AuFeOTe (Cmme) / PBE / maximum spin magnetic moment on a single atom 3.168 Bohr magnetons
K<sub>2</sub>CuMnF<sub>6</sub> (P4mm) / r2SCAN / maximum spin magnetic moment on a single atom 4.500 Bohr magnetons
Li<sub>2</sub>NiV<sub>3</sub>O<sub>10</sub> (Pm) / PBE+U / maximum spin magnetic moment on a single atom 2.000 Bohr magnetons
LiBaV<sub>2</sub>F<sub>11</sub> (I4/m) / PBE+U / maximum spin magnetic moment on a single atom 1.030 Bohr magnetons
sodium manganese dioxide (P-1), -3.6% biaxial strain in the (001) plane, other dimensions held / PBE+U / maximum spin magnetic moment on a single atom 3.738 Bohr magnetons [observed: unstrained NaMnO2 (P-1): ordered moment 2.92 μB (for Mn, neutron powder diffraction)]
spinel tricobalt tetraoxide / revPBE (remark: not the ground state) / maximum spin magnetic moment on a single atom 2.265 Bohr magnetons [observed: ordered moment 3.4 μB (spinel, for Co, neutron diffraction)]
FeGaO<sub>2</sub>Cl<sub>2</sub>, two-dimensional structure / rSCAN / maximum spin magnetic moment on a single atom 3.941 Bohr magnetons
iron(III) antimonate (F222), +2.4% biaxial strain in the (100) plane / r2SCAN / maximum spin magnetic moment on a single atom 3.848 Bohr magnetons / energy relative to the unstrained structure 14.35 meV atom⁻¹ / mean in-plane stress (negative in compression) 7.419 GPa
Ca<sub>2</sub>WVO<sub>6</sub> (P2<sub>1</sub>/c) / PBE+U / maximum spin magnetic moment on a single atom 2.560 Bohr magnetons
HfNbTi<sub>2</sub>O<sub>8</sub> (P422), -1.6% biaxial strain in the (100) plane / PBEsol / maximum spin magnetic moment on a single atom 0.534 Bohr magnetons
HgMnTe<sub>2</sub> (P-4m2), +0.75% biaxial strain in the (001) plane / PBE / maximum spin magnetic moment on a single atom 4.101 Bohr magnetons / energy relative to the unstrained structure 0.385 meV atom⁻¹ / mean in-plane stress (negative in compression) 0.263 GPa
V<sub>3</sub>Mn<sub>3</sub>B (Fd-3m) / PBE / maximum spin magnetic moment on a single atom 1.150 Bohr magnetons
Cs2CoSiO4 (Cmc21), spins ferromagnetic / PBEsol / maximum spin magnetic moment on a single atom 2.447 Bohr magnetons
MgCrO2 (R-3m) / HSE03 (remark: not the ground state) / maximum spin magnetic moment on a single atom 1.687 Bohr magnetons
Ba2MnVO6 (Fm-3m) / r2SCAN / maximum spin magnetic moment on a single atom 3.780 Bohr magnetons
CdFeTe<sub>2</sub> (P-4m2), +3% biaxial strain in the (001) plane / PBEsol / maximum spin magnetic moment on a single atom 3.152 Bohr magnetons